Simulation summary

Mn4AlSn2Sb2 [P2/m] was studied in DFT (r2SCAN), where its magnetic moment equals 0.00 μB per atom. triclinic bismuth antimonate (BiSbO4) [No. 2] was studied in DFT (r2SCAN), where its volume equals 13.4 Å³ per atom. As measured, BiSbO4 (C2/c) has a volume of 12.86 Å³/atom (293 K, diffraction). monoclinic Nb2O3(CO3)2 [No. 12] was studied in DFT (r2SCAN), where its density equals 3.30 g/cm³ and its cohesive energy equals 6.27 eV/atom. orthorhombic IrPtB (011) [No. 62] was studied in r2SCAN+rVV10, where its work function equals 5.41 eV. tetragonal HfZrAu2 [No. 99] was studied in DFT (r2SCAN), where its volume equals 19.6 Å³ per atom. The (10-12) surface of LiSrP [P63/mmc] was studied in DFT (r2SCAN), where its surface energy equals 0.82 J/m². tetragonal Co3RuPd2 (103) [No. 123] was studied in DFT (r2SCAN), where its adsorption energy of whole H2O in r2SCAN equals -0.61 eV. Within hybrid DFT (HSE06), trigonal Zn4Re2Te3O20 [No. 147] is found to have a theoretical band gap of 1.79 eV. Within r2SCAN+rVV10, rhombohedral Ca8LaPt6 [No. 148] is found to have a formation energy of -0.86 eV per atom. cubic Ba4Fe6O12Te [No. 217] was studied in r2SCAN+U+rVV10, where its theoretical least direct gap equals 2.41 eV. Rb5Ce2GdS8 [C2/m] was studied in r2SCAN+rVV10, where its volume equals 29.4 Å³ per atom. Within r2SCAN+rVV10, triclinic GdAgHg6Cd4Te4Se8 [No. 1] is found to have a formation energy of -0.47 eV per atom. Within DFT (r2SCAN), gadolinium orthoferrite perovskite (100) is found to have an adsorption energy of NH3 by the try's functional of -1.06 eV. hexagonal tungsten mononitride (WN) [No. 194] was studied in DFT (r2SCAN), where its volume equals 10.1 Å³ per atom. Experimentally, WN (P-6m2) has a volume of 10.23 Å³/atom (diffraction). orthorhombic K3Hg6Cd2VS12 [No. 23] was studied in r2SCAN+rVV10, where its magnetic moment equals 0.00 μB per atom. The (100) surface of LiBeN [Cmce] was studied in DFT (r2SCAN), where its ionization energy equals 3.04 eV. Within DFT (r2SCAN), tetragonal Ba4Sc2Hf2O11 [No. 123] is found to have a density of 6.78 g/cm³, an energy above competing phases of 23 meV/atom and a cohesive energy of 6.70 eV/atom. Within hybrid DFT (HSE06), triclinic Na7Pr16CuGeRu7O48 [No. 2] is found to have a formation energy of -2.38 eV per atom. Within DFT (r2SCAN), trigonal Sc6Al4B9 [No. 156] is found to have a magnetic moment of 0.00 μB per atom. Within DFT (r2SCAN), Pr23Mg4Pt7 [P63mc] is found to have a shear modulus of 19 GPa and a Young's modulus of 52 GPa. Within DFT (r2SCAN), the (10-11) face of hexagonal barium stannate (BaSnO3) [No. 194] (remark: may be polar) is found to have a surface energy of 1.41 J/m². TlTaF6 [R-3] was studied in DFT (r2SCAN), where its volume equals 16.3 Å³ per atom. Within r2SCAN, against HSE06's band edges, F in an interstitial position (F(i)) in tetragonal TiGe2O6 [No. 136] is found to have a defect's donor level, below the conduction-band bottom of 1.42 eV, a defect's acceptor level, above the valence-band top of 1.85 eV and a defect's deepest level, from the nearer band edge of 1.42 eV. Within DFT (r2SCAN), cubic Zr6Al2O [No. 225] is found to have a magnetic moment of 0.00 μB per atom.